Computed values

According to HSE, a neutral H vacancy (site 1 of 4) in ZnN2H4Te in P21 (32-atom cell, from the pure elements) has a formation enthalpy of 1.58 eV. According to GGA-PBEsol, ScZrRuCo in P4mm has a bulk modulus of 158 GPa. At the GGA-PBEsol level, a neutral vacant In site (Va_In) (site 4 of 5) in As3GaIn5P3 in Pmm2 (24-atom cell, from the pure elements) shows a formation enthalpy of 3.17 eV. At the optB86b-vdW level, a 2D slab of PtS6SnTi in Cm (2 layers) shows an E_vac − E_CBM of 5.41 eV. According to GGA-PBEsol, As5Ga6Sb in P31m has a single-crystal elastic constant C44 of 30.96 GPa, a Poisson's ratio νH in the Hill approximation of 0.258, a Vickers hardness predicted by an empirical model of 5.830 GPa, an aggregate compressional wave velocity VP of 4.725 km s⁻¹, a vt (polycrystal) of 2.698 km s⁻¹ and a ΘD (elastic) of 310.0 K. At the r²SCAN level, a neutral Sb vacancy (next to 1 Ga and 3 In) in In4GaAs3Sb2 in Cm (30-atom cell) (remark: doubtful: the moment doesn't fit the electron count, so bands are partly filled on this k-mesh) shows a M_tot per cell of 0.875 μB and a largest atomic spin magnetic moment of 0.089 μB. At the HSE level, Mn2Rh6B in Fm-3m shows a magnetic moment per atom of 1.03 μB/atom. At the HSE level, an Al4Ni3Ru2Ti(110) slab in P4mm (4.2 Å film) shows a N(E) within ~0.2 eV of EF of 0.345 states/eV per atom. At the r²SCAN level, an AgSr2Zn(010) slab in Amm2 (6.8 Å film) shows a vacuum work function of 3.02 eV. According to HSE, a Bi dopant on a Sn site (Bi_Sn) (site 2 of 2) in AuK3Sn4 in Pmmn (1 in 16) has a calculated energy gap between occupied and unoccupied states of 0.000 eV. At the r²SCAN level, an Au6La(001) slab in C2/c (8.9 Å film) shows a N(E) within ~0.2 eV of EF of 0.277 states/eV per atom. At the HSE level, a neutral vacant Ru site (Va_Ru) in RuTi2 in Cmcm (36-atom cell, Ti-rich) (remark: doubtful: it includes the strain energy of another functional's geometry) shows a formation enthalpy of 1.79 eV. At the HSE level, AlCr8Zr3 in P3m1 shows a N(E) within ~0.4 eV of EF of 0.691 states/eV per atom. According to HSE12, an Au2Cu3(0001) slab in R-3m (10.7 Å film) has a N(E) within ~0.2 eV of EF of 0.197 states/eV per atom. At the GGA-PBEsol level, AgSSeY in P21 shows a G_VRH of 30.53 GPa, a VRH Young's modulus of 79.08 GPa, a Poisson's ratio νH in the Hill approximation of 0.295, an aggregate compressional wave velocity VP of 4.272 km s⁻¹, a vt (polycrystal) of 2.304 km s⁻¹ and a ΘD (elastic) of 272.4 K. According to HSE, rutile stannic oxide has a volume per atom of 12.1 A^3/atom. In experiments on it, the volume is 11.91 Å³/atom (diffraction). According to HSE, a GaS2SbTe(010) slab in Cc (18.6 Å film) has a calculated min. direct gap of 1.669 eV. At the HSE level, a neutral vacant Ga site (Va_Ga) (site 1 of 3) in AuGa4La2Rh3 in P-4m2 (30-atom cell, from the pure elements) (remark: doubtful: it includes the strain energy of another functional's geometry) shows a formation enthalpy of 1.45 eV. According to BEEF-vdW, AgAlRuTi in I-4m2 (remark: doubtful: it includes the strain energy of another functional's geometry) has an E_f of -0.22 eV atom⁻¹. According to GGA-PBEsol, an AlFeGe(001) slab in P4/nmm (16.4 Å film) has a vacuum work function of 4.19 eV. According to r²SCAN, a neutral Ir interstitial (Ir_i) in CuIrLa2Mg4 in Amm2 (24-atom cell, from the pure elements) has a formation enthalpy of -0.39 eV. According to r²SCAN, the (110) surface of Ca3Al2Ge4 in C2/m (3.8 Å film) has a mean nearest-neighbour distance of 2.619 Å, a z_max − z_min of the slab's atomic positions of 2.735 Å and a shortest nearest-neighbor distance of 2.436 Å. According to GGA-PBEsol, an InSe3Y(11-20) slab in R3c (10.6 Å film) has an ionization potential of 5.96 eV. According to r²SCAN, Ag2AuIn in P-3m1 has a lattice parameter a of 3.061 Å, a lattice constant c of 9.319 Å, a mass per unit volume of 11.59 g cm⁻³, a mean nearest-neighbour distance of 2.896 Å and a shortest nearest-neighbor distance of 2.868 Å.